At the HSEsol level, Mo4Se7Te (No. 6) shows a calculated minimum direct band gap of 1.457 eV.

According to PBE, Ba2HgB2O6 (R-3m) (at 2.5 GPa) has a calculated minimum direct band gap of 1.751 eV.

According to PBE+D3(BJ), CaMgAsI (No. 25) (biaxial ε∥ = +2%, (001) plane) has a calculated minimum direct band gap of 1.446 eV.

Measurements on SiO2 (P42/mnm) at ambient pressure find an optical gap of 8.75 eV (single crystal, 290 K, optical absorption threshold). At the HSEsol level, α-cristobalite SiO2 (P43212) (at 10 GPa) shows a calculated minimum direct band gap of 7.615 eV.

According to LDA, a freestanding sheet of BiSbTe3 has a calculated minimum direct band gap of 1.073 eV.

According to PBE, Ge5Si3 (No. 156) (+1% axial strain in the [11-20] direction) has a calculated minimum direct band gap of 0.205 eV.

At the HSE06@PBE level, GeSi7 (No. 121) (biaxial ε∥ = -1.5%, (001) plane) shows a calculated minimum direct band gap of 1.300 eV.

At the LDA level, Al2Ge4O11 (No. 2) shows a calculated minimum direct band gap of 2.224 eV.

In experiments on unstrained Te (trigonal, P3121), the band gap is 0.32 eV (quoted from earlier literature). According to r2SCAN+D4, t-tellurium (-0.5% axial strain in the [1-100] direction) has a calculated minimum direct band gap of 0.343 eV.

According to vdW-DF-cx, ScInO3 (C2/m) (on the lattice of GaInO3) has a calculated minimum direct band gap of 3.121 eV.

According to PBE0@PBE, HfZr3Se8 (Amm2) has a calculated minimum direct band gap of 2.003 eV.

At the HSE06@PBE level, aluminum tantalum niobium sulfide (Al2TaNbS8) (No. 5) (biaxial ε∥ = -3%, (001) plane) shows a calculated minimum direct band gap of 2.631 eV.

At the PBE0 level, 2H-CuInO2 (P63/mmc) shows a calculated minimum direct band gap of 3.081 eV.

According to PBEsol+D3(BJ), GaBNAs (P-6m2) (at 2 GPa) (remark: doubtful: it relaxed to a cell whose proportions differ from the given one's by over 8%) has a calculated minimum direct band gap of 0.632 eV.

Measurements on unstrained GaN (hexagonal, P63mc) find a band gap of 3.36 eV (300 K). At the GW (G0W0 from PBE) level, gallium nitride (GaN) (biaxial ε∥ = +2.4%, (11-20) plane) shows a calculated minimum direct band gap of 2.402 eV.

According to HSE06@PBE, lanthanum yttrium oxide (La5YO9) (No. 146) (biaxial ε∥ = +3.6%, (0001) plane) has a calculated minimum direct band gap of 5.485 eV.